bismuth(III) chloride (space group Pnma, No. 62); DFT-r2SCAN; mean atomic volume: 27.7 Å³/atom [experiment: BiCl3 (Pna21): volume 27.58 Å³/atom (diffraction)]
Bi4 Na5 (space group I4/mmm, No. 139); r2SCAN+rVV10; mean atomic volume: 28.8 Å³/atom
lutetium oxysulphide (space group P-3m1, No. 164), temperature: 300; Boltzmann equation in r2SCAN; Tr(κL)/3 (r2SCAN, T = 300 K): 14.8 W/m-K
B2 K1 Pt2 (space group Cmcm, No. 63); DFT-r2SCAN; calculated density: 7.43 g/cm3; decomposition energy ΔEd (compound minus competing phases): -109 meV per atom; cohesive energy: 5.36 eV/atom; electronic density of states at the Fermi level N(EF): 0.18 per eV per atom
AgRhS2 (space group P-31m); DFT-r2SCAN; mean atomic volume: 18.6 Å³/atom
Nd2VO4(PO4) (space group Pc); DFT-r2SCAN (remark: 4f moments left out); net magnetic moment μ: 0.00 μB per atom
H1 N1 Zr2 (space group P3m1, No. 156); DFT-PBEsol; net magnetic moment μ: 0.00 μB per atom
K2 S3 Ti1 (space group Cmcm, No. 63); DFT-r2SCAN; high-frequency dielectric constant ε∞ (r2SCAN): 4.82
K1 O6 Sb1 W1 (space group Ima2, No. 46); DFT-HSE06; computed Eg (direct): 4.67 eV
ThTi2O6 (space group C2/m); DFT-HSE06; computed Eg (direct): 4.94 eV
Ba3 Hf1 O5 (space group P4/mmm, No. 123); r2SCAN+rVV10; calculated density: 6.97 g/cm3; decomposition energy ΔEd (compound minus competing phases): 13 meV per atom; cohesive energy: 6.40 eV/atom
B2 Co3 P1 Ti3 (space group P-62m, No. 189); DFT-r2SCAN; intrinsic resistivity at 300 K: 25.9 micro-ohm cm